[DFT-r2SCAN] Ag₃Cu₃P₂S₈ [P1], at a temperature of 300 K: lattice thermal conductivity = 0.60 W/(m K), isotopically pure lattice thermal conductivity = 0.60 W/(m K), lattice thermal conductivity in 100 nm grains = 0.48 W/(m K), lattice thermal diffusivity = 0.31 mm²/s, isochoric heat capacity = 1.93 MJ/(m³ K), heat capacity weighted anharmonic linewidth percent of frequency = 6.2
[r2SCAN+U] InGeWO₆ [P4₂nm], at a temperature of 600 K: lattice thermal conductivity = 7.0 W/(m K), isotopically pure lattice thermal conductivity = 7.0 W/(m K), lattice thermal conductivity in 100 nm grains = 5.2 W/(m K), lattice thermal diffusivity = 2.0 mm²/s, isochoric heat capacity = 3.43 MJ/(m³ K), heat capacity weighted anharmonic linewidth percent of frequency = 3.3
[DFT-r2SCAN] X1-yttrium orthosilicate, at a temperature of 300 K: lattice thermal conductivity (a) = 2.3 W/(m K), lattice thermal conductivity (b) = 2.7 W/(m K), lattice thermal conductivity (c) = 3.0 W/(m K) [experimental value: Y2SiO5 (C2/c): thermal conductivity = 4.4 W/(m K) (295 K); Y2SiO5 (monoclinic C2/c): thermal conductivity = 4.4 W/(m K) (single crystal, 303 K, undoped)]
[r2SCAN+rVV10] Al₂TeS₂ [I4₁md], at a temperature of 600 K: lattice thermal conductivity = 2.5 W/(m K), isotopically pure lattice thermal conductivity = 2.5 W/(m K), lattice thermal conductivity in 100 nm grains = 1.5 W/(m K), lattice thermal diffusivity = 1.6 mm²/s, isochoric heat capacity = 1.58 MJ/(m³ K), heat capacity weighted anharmonic linewidth percent of frequency = 2.4
[r2SCAN+U] FeCrO3 [R-3], at 600 K: lattice thermal conductivity = 7.4 W/(m K), isotopically pure lattice thermal conductivity = 7.4 W/(m K), lattice thermal conductivity in 100 nm grains = 5.3 W/(m K), lattice thermal diffusivity = 1.9 mm²/s, isochoric heat capacity = 3.84 MJ/(m³ K), heat capacity weighted anharmonic linewidth percent of frequency = 2.7
[DFT-r2SCAN] aluminum monoxycarbide [R3̄m], at a temperature of 300 K: lattice thermal conductivity (a) = 15 W/(m K), lattice thermal conductivity (b) = 15 W/(m K), lattice thermal conductivity (c) = 18 W/(m K)
[DFT-r2SCAN] Sr₂CuCrO₃S [P4/nmm], at a temperature of 300 K: lattice thermal conductivity = 2.3 W/(m K), isotopically pure lattice thermal conductivity = 2.3 W/(m K), lattice thermal conductivity in 100 nm grains = 1.8 W/(m K), lattice thermal diffusivity = 0.93 mm²/s, isochoric heat capacity = 2.43 MJ/(m³ K), heat capacity weighted anharmonic linewidth percent of frequency = 6.6
[r2SCAN+rVV10] ZrTeS₂ [P2₁/m], at a temperature of 600 K: lattice thermal conductivity (a) = 3.8 W/(m K), lattice thermal conductivity (b) = 5.0 W/(m K), lattice thermal conductivity (c) = 0.72 W/(m K)